formula  symmetry  case  theory  remark  highest zone-center phonon [cm⁻¹]  experiment
Nb5Si  Cmmm  -  r²SCAN  without LO-TO splitting  295  -
Ba2 Sr1 Zn1  No. 99  -  PBEsol  without LO-TO splitting  108  -
Hf2V3Co  R-3m  -2% uniaxial strain along [11-20]  PBEsol  without LO-TO splitting  333  -
B3 V1  No. 166  -  PBEsol  without LO-TO splitting  941  -
Ag6TeO6  R-3  -  SevenNet-0 (machine-learned potential)  doubtful: it relaxed to a cell whose proportions differ from the given one's by over 8%; without LO-TO splitting  524  -
Cl2 Ga1 I1  No. 12  at 3 GPa  PET-OMat-S+D3(BJ) (machine-learned potential)  without LO-TO splitting  407  -
beta′-molybdic oxide  -  -  PBEsol  without LO-TO splitting  1017  MoO3 (orthorhombic alpha, Pnma): highest zone-centre phonon = 996 cm⁻¹ (300 K, micro-Raman)
B1 Sb1 Si2  No. 122  -  r²SCAN  without LO-TO splitting  708  -
IrAgCu3  Cm  +3.6% biaxial strain in the (001) plane, other dimensions held  r²SCAN  without LO-TO splitting  221  -
N1 Nb2 Ta1  No. 65  in the TaCr2N lattice  PBEsol  without LO-TO splitting  845  -
Ba1 O4 Ra3  No. 65  in the Ra3SrO4 lattice  r²SCAN  without LO-TO splitting  401  -
Ge2 Ti2 V1 Zr1  No. 115  -1% isotropic strain within the (001) plane  PET-OMat-S (machine-learned potential)  without LO-TO splitting  329  -
Ga1 W1 Zn2  No. 123  -  vdW-DF2  without LO-TO splitting  192  -
Nb2RuNi  P4/mmm  -  PET-OMat-S (machine-learned potential)  without LO-TO splitting  245  -
dicopper oxide (Cu2O)  No. 224  [110] axis strained uniaxially by +1.5%  r²SCAN  without LO-TO splitting  649  unstrained Cu2O (cuprite, Pn-3m): highest zone-centre phonon = 605 cm⁻¹ (single crystal, infrared reflectance with Kramers-Kronig transformation)
C3 Mo2 Ti2  No. 12  -  PBEsol  without LO-TO splitting  732  -
Ga2AlP2Sb  P3m1  at 3 GPa  r²SCAN  without LO-TO splitting  443  -
C1 Hf2 N1 Ti1  No. 160  -  PET-MAD-S 1.6 (machine-learned potential)  without LO-TO splitting  573  -
Ni1 Ta2  No. 129  -  EAM (force field)  without LO-TO splitting  209  -
Ag2 Ca1  No. 74  -1.5% isotropic strain within the (010) plane  PBEsol  without LO-TO splitting  190  -
Ag1 Pt2 Ti1  No. 139  -  HSE06  without LO-TO splitting  229  -
Ag1 Cl3 Zn1  No. 36  -  PET-MAD-S 1.6+D3(BJ) (machine-learned potential)  without LO-TO splitting  315  -
Ba2SrCa7Cd2  I4mm  -  r²SCAN  without LO-TO splitting  165  -
ZrGeSb  P4/nmm  +2% uniaxial strain along [001], other dimensions held  HSE06  without LO-TO splitting  206  -
Ba1 Li2 O2  No. 164  -  BEEF-vdW  without LO-TO splitting  547  -
Mg1 O6 Sc2 Sn1  No. 146  -  rigid-ion Morse (force field)  without LO-TO splitting  757  -
Au1 Ge1 Y1  No. 186  -  MACE-MPA-0 (machine-learned potential)  without LO-TO splitting  188  -
C2 Ga1 K1 O6  No. 148  -  SevenNet-0 (machine-learned potential)  without LO-TO splitting  1353  -
Hf1 O8 Si1 Sn2  No. 65  -  PET-OMAD-S (machine-learned potential)  without LO-TO splitting  791  -
Mg5 Ni1  No. 123  -  LDA  without LO-TO splitting  295  -
C5H3ClN2O2  No. 1  at 4 GPa  r2SCAN+D3(BJ)  without LO-TO splitting  3256  -
BaZnO2  P3121  -2% uniaxial strain along [1-100]  PET-MAD-S 1.6 (machine-learned potential)  without LO-TO splitting  648  -